DFT results

- CdCl2 in R-3m, freestanding sheet, 3 monolayers: PBEsol+D3(BJ) theoretical bandgap energy 3.64 eV; vs measured: bulk CdCl2 (R-3m): band gap = 6.4 eV (single crystal, near-normal-incidence reflectance)
- Ba3In2O6 in I4/mmm: PBE theoretical bandgap energy 1.08 eV; vs measured: band gap = 2.8 eV (tetragonal, powder)
- rock-salt GeC(001), d_slab = 4.3 Å: PBEsol theoretical bandgap energy 0.00 eV
- In3GaSe4 in I422: AM05 theoretical bandgap energy 0.00 eV